Q: What does PBEsol give for the (11-20) surface plane of trigonal AlGaInN<sub>3</sub> (P3m1) (7.6 Å thick film)?
A: The electron work function is 4.62 eV.

Q: What does LDA give for the (110) surface of CrFeCoZn (F-43m) (4.1 Å film)?
A: The N(E) within ~0.2 eV of E<sub>F</sub> is 1.289 states/eV per atom, the degree of spin polarisation around E<sub>F</sub> is 14.76 % and the largest atomic spin magnetic moment is 2.742 μ_B.

Task: estimate the r2SCAN result for In substituting for Sn (In<sub>Sn</sub>) (next to 4 Sn) in monoclinic Ge<sub>3</sub>Si<sub>2</sub>Sn<sub>5</sub> (Cm) (on 1 of 15 sublattice sites).
Answer: cell parameter a 7.390 angstrom, lattice constant b 4.268 angstrom, lattice parameter c 17.97 angstrom, average of the 4 shortest interatomic distances from the doping site 2.747 angstrom and relative variation of the volume per atom -0.422 %

Q: What does LDA give for the (001) surface plane of orthorhombic nickel diantimonide (Pnnm) (9.7 Å thick film)?
A: The electron work function is 4.71 eV.

Q: What does PBEsol give for cubic NbTa (Pm-3m)?
A: The N(E) within ~0.2 eV of E<sub>F</sub> is 1.447 states/eV per atom, the Fermi-surface average of v<sub>F</sub> is 5.434 10⁵ m/s, the VRH shear modulus G is 53.28 GPa, the VRH-averaged elastic modulus E is 146.5 GPa, the elastic modulus C<sub>11</sub> is 274.2 GPa and the elastic modulus C<sub>12</sub> is 155.3 GPa.

Q: What does WC give for the (001) surface plane of monoclinic CoCu (P2/m) (18.2 Å thick film)?
A: The electron work function is 5.00 eV.

Q: What does LDA give for the (11-20) surface of HgZnTe2 (R3m) (4.4 Å film)?
A: The CBM depth below vacuum is 3.73 eV.

Task: estimate the r2SCAN result for the (110) surface plane of tetragonal C<sub>2</sub>TaV (P4/mmm) (8.7 Å thick film).
Answer: N(E) within ~0.2 eV of E<sub>F</sub> 0.513 states/eV per atom

Task: estimate the HSE06+D3(BJ)-ATM result for the (11-20) surface plane of trigonal SSeZn<sub>2</sub> (P3m1) (5.9 Å thick film).
Answer: VBM depth below vacuum 6.64 eV

Q: What does PBEsol give for Zn substituting for In (Zn<sub>In</sub>) (site 2 of 3) in triclinic As<sub>2</sub>GaIn (P1) (on 1 of 6 sublattice sites)?
A: The cell parameter a is 4.107 angstrom, the lattice constant b is 7.153 angstrom, the lattice parameter c is 10.97 angstrom, the average of the 4 shortest interatomic distances from the doping site is 2.442 angstrom and the relative variation of the volume per atom is -2.544 %.

Task: estimate the r2SCAN result for MgCdAl4S8 (F-43m).
Answer: volume 19.1 A^3/atom

Task: estimate the r2SCAN result for the (10-10) surface plane of 4H-zinc monoselenide (P6<sub>3</sub>mc) (6.9 Å thick film).
Answer: mean nearest-neighbor separation 2.362 angstrom, height difference between the highest and lowest nuclei in the film 6.296 angstrom and shortest interatomic distance d<sub>min</sub> 2.304 angstrom

Q: What does HSE06@PBE give for the (11-20) surface plane of trigonal AlAsIn<sub>2</sub>P<sub>2</sub> (P3m1) (8.3 Å thick film)?
A: The VBM depth below vacuum is 5.70 eV.

Measurements on bulk PbTe (rock salt, Fm-3m) find a band gap of 0.19 eV (4 K, earlier experiment).
Task: estimate the PBE0@PBE result for the (110) surface plane of rock salt lead monotelluride (Fm-3m) (13.6 Å thick film).
Answer: calculated band-gap energy 1.80 eV

Task: estimate the rSCAN result for the (001) surface plane of NaCl-type lutetium monobismuthide (18.4 Å thick film).
Answer: electron work function 4.11 eV

Q: What does PBE give for the (110) surface plane of beta-brass (CuZn) (Pm-3m) (6.3 Å thick film)?
A: The N(E) within ~0.2 eV of E<sub>F</sub> is 0.324 states/eV per atom.

Q: What does optB88-vdW give for a sheet of MoPtS3Se (Pm) (3 layers)?
A: The net magnetization is 0.00 Bohr magnetons per atom.

Q: What does PBE give for the (001) surface plane of cubic PtZn (P2<sub>1</sub>3) (4.9 Å thick film)?
A: The N(E) within ~0.2 eV of E<sub>F</sub> is 0.419 states/eV per atom.

Q: What does r2SCAN+SOC give for Zn substituting for Al (Zn<sub>Al</sub>) (site 3 of 5) in rhombohedral Al<sub>5</sub>CuNi (R3m) (on 1 of 20 sublattice sites)?
A: The N(E) within ~0.4 eV of E<sub>F</sub> is 0.358 states/eV per atom.

Experiment gives Ta (Im-3m) a bulk modulus of 200 GPa (bcc).
Q: What does PET-OMAD-S (machine-learned potential) give for Ta (Im-3m)?
A: The bulk elastic modulus is 177 GPa.

Q: What does PBE give for neutral Ge on the Si site (Ge<sub>Si</sub>) (site 4 of 5) in monoclinic GeN<sub>8</sub>Si<sub>5</sub> (Pm) (28-atom cell, chemical potentials of the pure elements) (remark: doubtful: it includes the strain energy of another functional's geometry)?
A: The E<sub>form</sub> is 2.60 eV.

Task: estimate the PBE result for monoclinic Ge<sub>7</sub>Pd<sub>6</sub>Pt<sub>2</sub>Si (Cm) (remark: doubtful: it includes the strain energy of another functional's geometry).
Answer: E<sub>mix</sub> (ref. PtPd<sub>3</sub>Si<sub>4</sub> and PtPd<sub>3</sub>Ge<sub>4</sub>, both Cmc21) 2.416 meV atom⁻¹

Q: What does PBEsol0 give for Na2Cu2TeO6 (C2/m)?
A: The calculated largest eigenvalue gap in the neighborhood of the Fermi level is 4.466 eV, the calculated ε(lowest unoccupied) − ε(highest occupied) is 4.466 eV and the largest atomic spin magnetic moment is 0.728 μ_B.

Q: What does r2SCAN+rVV10 give for a neutral N vacancy (next to 1 Ga) in Sr6AlGaN6 (P-6) (28-atom cell, from the pure elements)?
A: The E<sub>form</sub> is 1.78 eV.